{"formula": "Ti2BiKO6", "sg": "P4/mmm, #123", "xc": "PBE", "V/N [Å3/atom]": 12}
{"formula": "Eu4Fe3B6", "sg": "R-3m", "xc": "PBE+U", "V/N [Å3/atom]": 15}
{"formula": "ordered Sc0.8Al0.2N", "sg": "R-3m, #166", "case": "+1.2% (0001) biaxial strain", "xc": "PBEsol", "V/N [Å3/atom]": 11}
{"formula": "MoIrGe2", "sg": "P21", "case": "-1.6% biaxial strain in the (001) plane", "xc": "PBEsol", "V/N [Å3/atom]": 15}
{"formula": "Ga3In3N4Sb2", "sg": "Cm, #8", "xc": "PBEsol", "V/N [Å3/atom]": 18}
{"formula": "γ-HMnO2", "sg": "P2_1/c, #14", "xc": "PBEsol", "V/N [Å3/atom]": 8, "lab value": "volume 8.45 Å³/atom (diffraction)"}
{"formula": "BaCaNb2O6", "sg": "P4mm", "xc": "MACE-MPA-0 (machine-learned potential)", "V/N [Å3/atom]": 14}
{"formula": "rock-salt yttrium arsenide", "sg": "Fm-3m, #225", "xc": "PBEsol", "V/N [Å3/atom]": 24, "lab value": "volume 24.21 Å³/atom (diffraction)"}